DFT results

Calculations on CaAu2Si2 (I4/mmm, #139) with GGA-PBEsol yield a density ρ of 8.790 g/cm3, an avg. NN distance rNN of 2.591 Å, an a of 4.308 Å, a lattice parameter c of 9.979 Å and an average distance from the Au site to its 4 nearest neighbors of 2.536 Å. When it is measured, a = 4.32, c = 10.02 Å (diffraction).
Calculations on ZrSi7C8 (Pm) with r²SCAN yield a formation energy of -0.23 eV/atom.
With GGA-PBE, we obtain for ordered TlIn0.5Ga0.5Se2 (I-42m, #121) (+4.5% uniaxial strain along [001]) an average volume per atom of 29.5 Å^3/atom.
With GGA-PBEsol, we obtain for RuCo3Si8 (C2/m) an average volume per atom of 13.0 Å^3/atom.